PBE predicts that the titanium molybdenum silicide TiMoSi4 (F222, no. 22) has an energy of formation of -0.51 eV/atom.
GFN1-xTB (tight binding) gives ZrSi2N4 (I-42d, no. 122) a volume of 11.3 Å³/atom.
rVV10 predicts that the Sb_{Te} defect (site 6 of 6) in Mo2SeTe3 (P3m1, no. 156) (1-in-18 replacement) (remark: doubtful: the moment doesn't fit the electron count, so bands are partly filled on this k-mesh) has a net spin moment of the cell of 0.550 μB and a largest spin moment on one atom of 0.072 μB.
LDA gives an alpha-bismuth(0001) slab (11.6 Å thick film) a work function of 4.50 eV. When Bi (R-3m) is measured, the work function is 4.25 eV (photoelectric).
PBE+D3 gives the Sb_{Te} defect in cadmium telluride (1-in-16 replacement) a computed widest gap near the Fermi level of 0.560 eV and a computed gap between filled and empty levels of 0.000 eV. As measured, undoped CdTe (zinc blende, F-43m) has a band gap of 1.5 eV.
LDA predicts that the (010) surface of La2CdSi (Amm2) (4.5 Å film) has a computed band gap of 0.00 eV.
PBEsol predicts that zinc-blende germanium carbide (F-43m, no. 216) has a shear modulus (Hill average) of 152.7 GPa, a Young's modulus (Hill average) of 359.6 GPa, a Poisson's ratio (Hill average) of 0.178, a longitudinal speed of sound in a polycrystal of 8.115 km/s, a transverse speed of sound in a polycrystal of 5.080 km/s and an elastic Debye temperature of 730.1 K.
PBE predicts that the O_{N} defect (next to 4 Hf, 1 Ti and 1 Zr) in hafnium zirconium titanium nitride Hf2ZrTiN4 (Cmmm, no. 65) (x_O = 25%) has a density of states within about 0.4 eV of the Fermi level of 0.386 states/eV per atom.
r2SCAN gives the Ir-Co-Cu-Al compound Ir3CoCu2Al6 (Amm2, no. 38) a density of states within about 0.4 eV of the Fermi level of 0.329 states/eV per atom.
HSEsol gives the neutral Va_{Si} defect in stishovite (silica) (P4_2/mnm, no. 136) (24-atom supercell) a computed widest gap near the Fermi level of 5.727 eV, a computed gap between filled and empty levels of 0.000 eV, a net spin moment of the cell of 4 μB and a largest spin moment on one atom of 0.484 μB. Measurements on undoped SiO2 (P42/mnm) find an optical gap of 8.75 eV (single crystal, 290 K, optical absorption threshold).
PBE0 predicts that In2Al2S5O (C2) has a computed widest gap near the Fermi level of 2.449 eV and a computed gap between filled and empty levels of 2.449 eV.
PBEsol predicts that the (0001) surface of C40 VSi2 (P6422) (8.4 Å film) has a work function of 4.19 eV. When VSi2 (P6222) is measured, the work function is 3.2 eV (298 K).
PBE+D3 gives the neutral Va_{In} defect (site 3 of 5) in indium aluminum nitride In5Al3N8 (Cm, no. 8) (32-atom supercell) a net spin moment of the cell of 3 μB and a largest spin moment on one atom of 0.519 μB.
r2SCAN+rVV10 gives calcium chloride (R-3m, no. 166) a computed widest gap near the Fermi level of 5.723 eV and a computed gap between filled and empty levels of 5.723 eV. In experiments on CaCl2 (Pnnm), the band gap is 10.5 eV (single crystal, XPS and quantum yield).
PBEsol+D3(BJ) gives the cadmium magnesium zinc selenide CdMg2ZnSe4 (P-42m, no. 111) (remark: doubtful: it includes the strain energy of another functional's geometry) an energy of formation of -0.82 eV/atom.
HSE06@PBE gives a (1 0 0)-oriented surface of sodium lithium gallium telluride NaLiGa2Te4 (I-4, no. 82) (6.8 Å thick film) a computed band gap of 2.07 eV.
PBE+D3(BJ) gives a free-standing 2D crystal of Sn2S3Se (Cm, no. 8) (layer number N = 1) (remark: doubtful) an ionization energy of 6.21 eV.
PBEsol predicts that the neutral Va_{Zr} defect in rutile-type zirconium dioxide (O-rich environment, 24 atoms per supercell) (remark: doubtful) has a defect formation energy of 6.32 eV.
PBEsol gives a pyrite-type copper disulfide(0 0 1) slab (11.4 Å thick film) a surface energy of 0.30 J/m2.
PET-OMAD-S (machine-learned potential) predicts that a θ-CuAl2(1 0 1) slab (7.6 Å thick film) has a surface energy of 1.23 J/m2.
HSE06 predicts that a (11-20)-oriented surface of silver copper chloride AgCuCl2 (P3m1, no. 156) (3.9 Å thick film) has an electron affinity of 3.25 eV.
PBEsol+D3(BJ) predicts that a free-standing 2D crystal of magnesium cadmium chloride MgCd2Cl6 (P-31m, no. 162) (layer number N = 1) has an ionization energy of 7.96 eV.
LDA predicts that the neutral Va_{Si} defect (site 3 of 7) in W2Ta2GeSi7 (Imm2, no. 44) (24-atom supercell) has a density of states within about 0.4 eV of the Fermi level of 0.381 states/eV per atom.
PET-OMat-S (machine-learned potential) gives a neutral P-on-In antisite (next to 1 N) in In2NP (R3m) (28-atom cell, from the pure elements) a defect formation energy of -0.54 eV.